First-principles data

| compound | space group | system | method | result | experiment |
|---|---|---|---|---|---|
| C54 TiGe2 | Fddd | - | GGA-PBEsol | cell volume per atom 15.6 Å^3/atom | volume = 15.97 Å³/atom (diffraction) |
| In4As3Sb | Amm2 | Sn substituting for As (site 2 of 2), 16.7% Sn | revPBE | computed energy gap between occupied and unoccupied states 0.000 eV | - |